Calculated properties

1. Co2Cu2In2TiZr (#115), under biaxial strain of -0.8% in the (110) plane: HSE12s+SOC mean atomic volume 15.5 A^3/atom
2. Al2CaCu2Sc (#164): HSE12 mean atomic volume 19.6 A^3/atom
3. NbTi2SiC4 (P3m1): r2SCAN+SOC mean atomic volume 12.7 A^3/atom
4. KRbSnZn (#11), under biaxial strain of +1.2% in the (001) plane: HSE06 mean atomic volume 38.7 A^3/atom
5. AlGa2Sb3 (#119), +2.4% uniaxial strain parallel to [100]: PET-OMat-S (machine-learned potential) mean atomic volume 30.5 A^3/atom
6. GeSi3 (Cc), -1.5% uniaxial strain along [100]: r²SCAN mean atomic volume 18.8 A^3/atom
7. Mg3O4Zn (#47), pressure: 12 GPa: r²SCAN mean atomic volume 8.8 A^3/atom
8. Ruddlesden-Popper Ba2O4Sn, +3% uniaxial strain parallel to [100]: PBEsol mean atomic volume 16.5 A^3/atom; vs measured: unstrained Ba2O4Sn (I4/mmm): volume 16.17 Å³/atom (diffraction)
9. SeSr2Te (#166): SevenNet-l3i5 (machine-learned potential) mean atomic volume 34.6 A^3/atom
10. ZnCdSb2P2 (P1): SG4 mean atomic volume 23.7 A^3/atom
11. Cu2O (#224): rigid-ion Morse (force field) mean atomic volume 13.0 A^3/atom; vs measured: volume 12.97 Å³/atom (diffraction)
12. As6Ga7Sb (#160): GFN1-xTB (tight binding) mean atomic volume 24.8 A^3/atom
13. PtS2SeSnTe (#8): vdW-DF3-opt1 mean atomic volume 22.6 A^3/atom
14. AgIr7 (#123), under biaxial strain of -1% in the (110) plane: PET-OMat-S (machine-learned potential) mean atomic volume 14.7 A^3/atom
15. GePd3Sr2 (#166): r²SCAN mean atomic volume 20.3 A^3/atom
16. CoCuSn8 (C222): PBEsol mean atomic volume 22.5 A^3/atom
17. SnPS3 (R-3), -3% uniaxial strain along [11-20]: r2SCAN+rVV10 (remark: doubtful: the cells may differ in a second way, such as a distortion that only some of them made, so their differences needn't come from the stated change) mean atomic volume 24.3 A^3/atom; vs measured: unstrained SnPS3 (P21/c): volume 22.66 Å³/atom (diffraction)
18. Br2GaI (#2), pressure: 6 GPa: rVV10 mean atomic volume 27.5 A^3/atom
19. Ba2O8Sn3 (#12), under biaxial strain of -1.5% in the (001) plane: SevenNet-l3i5 (machine-learned potential) mean atomic volume 16.6 A^3/atom
20. Ga3PAs2 (P3m1), +1.5% uniaxial strain along [0001]: GFN1-xTB (tight binding) mean atomic volume 23.7 A^3/atom
21. ZrZn2Ga (Fm-3m): rev-vdW-DF2 mean atomic volume 16.8 A^3/atom
22. Hg4SSe3 (#8): PBEsol mean atomic volume 28.0 A^3/atom
23. K2TiBr4Cl2 (I4/mmm): optB88-vdW mean atomic volume 29.0 A^3/atom
24. AgNbZr2 (#123): SCAN mean atomic volume 20.0 A^3/atom